With PET-OMAD-S (machine-learned potential), we obtain for K3NaS2O8 in P-3m1 (+1.2% biaxial strain in the (10-10) plane) an atomic volume of 15 Å^3/atom. Experimentally, unstrained K3NaS2O8 (P-3m1) has a volume of 14.59 Å³/atom (diffraction).
With PET-MAD-S 1.6 (machine-learned potential), we obtain for cubic ZrC a K_0 of 210 GPa. In the lab, it shows a bulk modulus of 223 GPa (rock salt, single crystal, from measured single-crystal elastic constants).
With MACE-MPA-0 (machine-learned potential), we obtain for HfZr2Se6 in Immm (remark: doubtful: it relaxed to a cell whose proportions differ from the given one's by over 8%) a ΔH_f of -1.0 eV per atom.
With r2SCAN+D3(BJ), we obtain for MoSeTe in P-6m2 (-1.5% biaxial strain in the (0001) plane) a lowest optical-branch frequency at the BZ center (negative for an imaginary mode) of 25.71 cm-1.
With PBE, we obtain for ordered Sn0.25Si0.75O2 in P2/m a ΔH_f of -2.3 eV per atom.
With WC, we obtain for ErAs in Fm-3m a D(E) averaged from about 0.2 eV below to about 0.2 eV above E_F of 8.028 states/eV per atom, an average v_F of 0.402 10⁵ m/s, a DOS spin polarization near E_F of -95.84 % and a largest atomic spin magnetic moment of 2.630 Bohr magnetons.
Calculations on Li2BiSbO4 in Pmma with SevenNet-l3i5 (machine-learned potential) yield a lowest optical-branch frequency at the BZ center (negative for an imaginary mode) of -200.7 cm-1.
Calculations on rock-salt ScBi in Fm-3m with PBEsol yield a cell length a of 5.940 Å, a mass per unit volume of 8.046 g/cm^3 and an average nearest-neighbor distance of 2.970 Å. Experiment gives it a = 5.95 Å (NaCl type).
Calculations on Pt3In in Pm-3m (on the lattice of Ag3In) with PBE yield a D(E) averaged from about 0.2 eV below to about 0.2 eV above E_F of 0.869 states/eV per atom and an average v_F of 3.503 10⁵ m/s.
Calculations on Nb2CO in R-3m (+2% uniaxial strain along [1-100]) with LDA yield a theoretical electronic band gap of 0.0 eV.
With PBE, we obtain for CdCrO2 in Cmmm a mass per unit volume of 6.364 g/cm^3, an average nearest-neighbor distance of 2.087 Å, a cell length a of 5.754 Å, a b lattice parameter of 11.85 Å, a lattice parameter c of 3.007 Å and a Cr-site bond length averaged over the 6 nearest neighbours of 2.195 Å.
Calculations on GaB5N3Sb3 in C2 (at 6 GPa) with PBE+D3(BJ) yield a cell length a of 8.847 Å, a b lattice parameter of 5.015 Å, a lattice parameter c of 8.265 Å, a mass per unit volume of 4.914 g/cm^3, an average nearest-neighbor distance of 1.687 Å and a shortest B nearest-neighbour distance of 1.366 Å.